Simulation summary

With r2SCAN+rVV10, we obtain for trigonal InTeBr (P3m1) a ΔE_f of -0.7 eV atom⁻¹.
With DFT (r2SCAN), we obtain for Tl2MoO2F4 (Cm) a net spin moment of 0.0 Bohr magnetons per atom.
Calculations on monoclinic SrRe2O8 (strontium perrhenate) (P21/c) with DFT (r2SCAN) yield a computed lowest direct bandgap of 4.67 eV.
With DFT (PBEsol), we obtain for Li2Mg2In (R3m) a net spin moment of 0.0 Bohr magnetons per atom.
With r2SCAN+rVV10 with independent particles and r2SCAN+rVV10's gap, we obtain for trigonal SrGaSiH (P3m1) an electronic contribution to the relative permittivity at the independent-particle level of 12.90 and a spread in the absorption edge across light polarizations of 0.02 eV.
With Boltzmann equation in PET-MAD, on a structure that the potential relaxed and DFT didn't, we obtain for monoclinic CaHg2TeO6 (P21/c) (temperature: 300) an average κ_L at 300 K (MLIP, BTE) of 1.67 W m⁻¹ K⁻¹, a phonon thermal conductivity in the direction of highest conductivity at 300 K from Boltzmann transport calculations with an ML potential of 1.88 W m⁻¹ K⁻¹, a lattice thermal conductivity along the least conductive direction at 300 K (BTE, machine-learned potential) of 1.41 W m⁻¹ K⁻¹, a max/min LTC anisotropy at 300 K (MLIP-BTE) of 1.33, a mean phonon thermal conductivity κ_ph at 300 K for isotopically pure material (Boltzmann transport, machine-learned force field) of 1.68 W m⁻¹ K⁻¹ and an average phonon broadening relative to mode frequency at 300 K from the BTE with a machine-learning force field of 4.1 %.
Calculations on rhombohedral CdZr(BO3)2 (R-3) with r2SCAN+rVV10 yield a V/N of 11 Å³/atom.
Calculations on Sn3Se2I2 (R-3m) with optB86b-vdW yield a V/N of 32 Å³/atom.
With hybrid DFT (HSE06), we obtain for TlCaF3 (R-3) a V/N of 21 Å³/atom.
Calculations on pyrochlore Lu2Ti2O7 (Fd-3m) with DFT (r2SCAN) yield a frequency of the highest optical mode at q = 0 neglecting LO–TO splitting of 802 cm-1, a Raman shift of the strongest line from 120 to 400 cm⁻¹ of 305 cm-1, a Raman scattering efficiency of the strongest peak in the 120–400 cm⁻¹ range of 689.3 10⁻⁹ per cm and steradian, a total Raman efficiency S_tot in the 120–400 cm⁻¹ window without LO lines of 826.8 10⁻⁹ per cm and steradian and an integrated intensity of the strongest Raman peak between 120 and 400 cm⁻¹ relative to the whole spectrum of 59 %.
Calculations on NaTaO3 (R3c) with DFT (r2SCAN) yield a density of 7.07 g/cc and a cohesive energy per atom of 6.41 eV atom⁻¹. As measured, NaTaO3 (Pnma) has a density of 7.127 g/cm³ (single crystal).
Calculations on AgPb2SbTe4 (Cmmm) (temperature: 300) with PET-OMAD, anharmonic (SCPH) (on a structure that the potential relaxed and DFT didn't) yield a MLIP-based SCPH lowest static phonon frequency of the superlattice at 300 K of -29 cm-1, a static frequency of the softest cell-doubling mode at 300 K (SCPH, machine-learned potential) of -29 cm-1, a static-limit frequency of the softest q = 0 optical phonon (if polar) at 300 K from SCPH with a machine-learned force field of 20 cm-1 and a lattice anharmonicity σ from SCPH calculations at 300 K with a machine-learned force field of 0.51.
With r2SCAN, from the optical spectrum, we obtain for KNb3S6 (P6322) (wavelength: 555, thickness: 200) a free-carrier plasma energy of 2.26 eV.
Calculations on tetragonal AgO (silver(II) oxide) (P42/mmc) (wavelength: 633, thickness: 10) with r2SCAN, for the best-conducting or the mean polarisation yield a lowest plasmon energy (best-conducting or mean polarization) of 1.63 eV.
With a calculation of effective masses (r2SCAN on HSE06's structure, without spin-orbit coupling), we obtain for double perovskite Ba2LuNbO6 a hole effective mass in the lightest direction of 1.91 m₀, a maximum eigenvalue of the hole effective-mass tensor of 1.91 m₀, a vertical energy spacing from the valence band edge to the next band below of 0.03 eV, a closest approach in energy of the next band to the lowest conduction band in the vicinity of the CBM of 0.00 eV, a minimum splitting between the top two valence bands near the VBM of 0.00 eV and a larger of the average electron and hole effective masses in r2SCAN of 1.91 m₀.
With DFT (r2SCAN), we obtain for KN3 (C2/m) a V/N of 20 Å³/atom. As measured, KN3 (I4/mcm) has a volume of 16.62 Å³/atom (diffraction).
With DFT (PBEsol), we obtain for trigonal Mg6Ta2CdC (P-3m1) a density of 5.50 g/cc and an electronic density of states at the Fermi level N(E_F) of 0.43 per eV per atom.
Calculations on LaIr2Si2 (I4/mmm) with DFT (PBEsol) yield an electrical resistivity at 300 K of 22 μΩ-cm.
Calculations on rhombohedral La2GeCl2 (R-3m) with r2SCAN+D4 yield a V/N of 31 Å³/atom.
With DFT (r2SCAN), we obtain for orthorhombic Sc5Pt2 (Ibam) a Fermi velocity of 1.70 10⁵ m/s.
With r2SCAN+rVV10, we obtain for trigonal Rb3Sn2Br9 (P3m1) a ΔE_f of -1.3 eV atom⁻¹.
With r2SCAN+rVV10, we obtain for Cs2SnSiH6 (R3m) a ΔE_f of -0.2 eV atom⁻¹.
Calculations on trigonal BaLaPt2Sb2 (P-3m1) with DFT (r2SCAN) yield a net spin moment of 0.0 Bohr magnetons per atom.
Calculations on RbLi3F4 (P-62c) with DFT (r2SCAN) yield a density of 2.61 g/cc, an E_compound − E_competing phases of 50 meV per atom and a cohesive energy per atom of 4.17 eV atom⁻¹.
Calculations on monoclinic PbBiScSe4 (P2/m) with r2SCAN+rVV10 yield a net spin moment of 0.0 Bohr magnetons per atom.
With hybrid DFT (HSE06), we obtain for gamma-germanium nitride a computed VBM–CBM gap of 3.4 eV.
Calculations on monoclinic HfTi2Se2S4 (Cm) with hybrid DFT (HSE06) yield a computed VBM–CBM gap of 0.7 eV.
Calculations on orthorhombic MgNb2O4 (Pmma) (temperature: 300) with DFT (r2SCAN) yield a r2SCAN-BTE phonon thermal conductivity at 300 K, maximised over all directions of 38.32 W m⁻¹ K⁻¹, a lowest directional κ_L at 300 K (r2SCAN) of 8.85 W m⁻¹ K⁻¹, a lattice thermal conductivity anisotropy κ_max/κ_min at 300 K (r2SCAN) of 4.3, a mean κ_lat at 300 K with no phonon–isotope scattering (r2SCAN phonon BTE) of 25.72 W m⁻¹ K⁻¹, a mean phonon Γ/ω (r2SCAN, 300 K) of 0.7 % and a relative coherence contribution to the lattice thermal conductivity at 300 K (BTE, r2SCAN) of 1 %.
Calculations on cubic NaPtP (P213) with DFT (r2SCAN) yield a net spin moment of 0.0 Bohr magnetons per atom.
Calculations on tetragonal LaBiO2Cl2 (P4/nmm) with r2SCAN+D4 yield a net spin moment of 0.0 Bohr magnetons per atom.
Calculations on Bi2O2(TeO3) (Aem2) with r2SCAN, of the electrons alone, at long wavelengths yield a birefringence of 0.065 and a refractive index of 2.271. Experimentally, Bi2O2(TeO3) (Aem2) has a refractive index of 2.36 (smirnite, at 589 nm, middle principal value).
With r2SCAN+rVV10, we obtain for rhombohedral CsSi4(SeH)3Se7 (R3) (remark: without LO-TO splitting) an ω_max(Γ) of 1857 cm-1.